First-principles data

cubic ZnCd₃Te₄ (P4̄3m, cubic) by HSE03 => calculated band gap 1.7 eV
cubic perovskite CsHgF₃ (Pm3̄m, cubic), (001) biaxial strain, ε = +1% by PBE+D3(BJ) => calculated band gap 1.0 eV
orthorhombic BiNbO₄ (bismuth niobate) (Cmmm, orthorhombic) by PBE0@PBE => calculated band gap 3.5 eV; vs measured: BiNbO4 (phase not stated): band gap 2.6 eV
InGa3O6 (R3), +2.4% biaxial strain in the (0001) plane, other dimensions held by PBE+D3(BJ) => calculated band gap 1.6 eV; vs measured: (In0.25Ga0.75)2O3 (alloy): band gap 4.55 eV (PLD film)
orthorhombic Ti₂MoRu₃Si₃ (Amm2, orthorhombic) by DFT-PBEsol => calculated band gap 0.0 eV
orthorhombic Sn₂Si₂CGe₃ (Amm2, orthorhombic) by rSCAN => calculated band gap 0.0 eV
monoclinic Mg₇CdO₈ (P2/m, monoclinic) by DFT (LDA) => calculated band gap 2.7 eV
rhombohedral MgCdSn₂O₆ (R3, rhombohedral) by HSE06@PBE => calculated band gap 3.1 eV
rhombohedral MgInAlO₄ (R3m, rhombohedral), P = 3 GPa by mBJ => calculated band gap 4.7 eV
tetragonal AlSc₂N₃ (I4/mmm, tetragonal) by DFT-PBEsol => calculated band gap 0.2 eV
In3Cu5O4 (Cm), -3% biaxial strain in the (010) plane by DFT (LDA) => calculated band gap 0.0 eV
orthorhombic NbO₂ (niobium dioxide) (Pbca, orthorhombic), (001) biaxial strain, ε = -2% by DFT-PBE => calculated band gap 0.0 eV; vs measured: unstrained NbO2 (I41/a): band gap 0.88 eV
AlB5N6 (Cm), at 8 GPa by DFT (LDA) => calculated band gap 4.4 eV
La2Si3N4O3 (P-421m) by DFT-PBE => calculated band gap 2.9 eV
rhombohedral AgNbO₃ (silver niobium oxide) (R3c, rhombohedral) by HSE06@PBE => calculated band gap 4.1 eV; vs measured: AgNbO3 (phase not stated): band gap 2.8 eV (approximate)
ScInO3 (Cm) by r2SCAN+rVV10 => calculated band gap 2.8 eV
trigonal Na₂LiClBr₂ (P3m1, trigonal), (0001) biaxial strain, ε = -1% by HSE06@PBE => calculated band gap 5.4 eV
Ga2AlSb3 (Pm), -1% uniaxial strain along [001] by MS2 => calculated band gap 0.5 eV
H2MnO2 (C2/m) by optB86b-vdW+U => calculated band gap 2.0 eV
HfNbC2 (P-6m2) by DFT-PBEsol => calculated band gap 0.0 eV
CuPt-ordered Ga2PAs (R3m), +1.5% uniaxial strain along [11-20], other dimensions held by HSE06@PBE => calculated band gap 1.3 eV; vs measured: unstrained Ga2PAs (alloy, F-43m): band gap 2.0 eV (300 K)
Li2IrO3 (C2/m) by DFT-PBEsol (remark: doubtful: the gap is so narrow that the bands may be crossed or inverted) => calculated band gap 0.1 eV
hexagonal WMo₃N₄ (P6₃mc, hexagonal), +2% equibiaxial strain in (0001), other strain components zero by DFT (LDA) => calculated band gap 0.0 eV
rhombohedral LiAsF₆ (lithium hexafluoroarsenate) (R3̄, rhombohedral), -2% strain applied along the [112̄0] axis by PBE0@PBE => calculated band gap 8.4 eV
monoclinic Si₅Ge₂Sn₃ (Cm, monoclinic), (001) biaxial strain, ε = +1% by DFT (LDA) => calculated band gap 0.0 eV
orthorhombic VCo₂NiSi₂ (Pmc2₁, orthorhombic), +2.4% equibiaxial strain in (001), other strain components zero by DFT-PBE => calculated band gap 0.0 eV
rutile titania (P4₂/mnm, tetragonal), +1.5% equibiaxial strain in (001), other strain components zero by B3LYP => calculated band gap 3.6 eV; vs measured: unstrained TiO2 (rutile, P42/mnm): band gap 3.0 eV (direct)
trigonal Cu₂InGaO₄ (P3̄m1, trigonal), +2.4% equibiaxial strain in (0001), other strain components zero by DFT-HSE06 => calculated band gap 1.5 eV
monoclinic Ru₂GeSi (P2₁, monoclinic), P = 1.5 GPa by PBE0@PBE (remark: doubtful: the k-points may have missed a band edge, or a crossing of bands) => calculated band gap 0.9 eV; vs measured: RuSi0.5Ge0.5 (alloy, P213) at ambient pressure: band gap 0.2 eV (electrical transport)
Tl2Ba2CuO6 (I4/mmm), +4.5% uniaxial strain along [110] by DFT-PBE => calculated band gap 0.0 eV
CuCdAsBr, 2D form, in the CuZnAsBr lattice by DFT-PBE => calculated band gap 0.0 eV
wurtzite CdSe (P63mc), +1.5% biaxial strain in the (0001) plane by vdW-DF-C09 => calculated band gap 0.6 eV; vs measured: unstrained CdSe (P63mc): band gap 1.74 eV (300 K)